C8H30N4O12P4 (P-1): theory against experiment

Volume
- calculated, r2SCAN+rVV10: 7.67 Å³/atom
- experiment: 7.98 Å³/atom (298 K, diffraction)